With r2SCAN+D3(BJ), we obtain for In2Ga2P3As in Cm (remark: doubtful: it includes the strain energy of another functional's geometry) an E$_f$ of -0.40 eV per atom.
Calculations on Ga substituting for Cd (site 2 of 3) in MgCd3Te4 in R3m (1 in 12) with PET-OMat-S (machine-learned potential) yield a substitution energy E$_{sub}$ of 0.66 eV.
Calculations on L12 AlFe3 in Pm-3m with DFT (PBEsol) yield an E$_f$ of -0.18 eV per atom. When AlFe3 (Fm-3m) is measured, the formation enthalpy is -78 kJ/mol, or -0.202 eV/atom (assessed experimental data).
With DFT (PBEsol), we obtain for orthorhombic S1 Se1 Sn1(110) surface in Imma (10.6 Å thick) a surface energy γ of 0.34 J/m^2.
With PBE+D3(BJ), we obtain for a neutral In vacancy (next to 1 In and 3 Se) in In3GaSe2S2 in P3m1 (32-atom cell) a mean outward displacement of first-shell atoms from the defect site of -0.791 Å and a maximum host-atom displacement Δr$_{max}$ of 1.233 Å.
With BLYP+D3, we obtain for the (100) surface of In2SeS in Pmn21 (4.1 Å film) an ionisation energy of 5.19 eV.
With HSE06@PBE, we obtain for cubic sodium hexafluorobismuthate in Fm-3m a calculated lowest direct band-gap energy E$_{dir}$ of 5.236 eV.
With DFT (PBEsol), we obtain for the (100) surface plane of orthorhombic hafnium titanate (HfTiO$_4$) in Pmn2$_1$ (7.8 Å thick) an ionisation energy of 7.41 eV.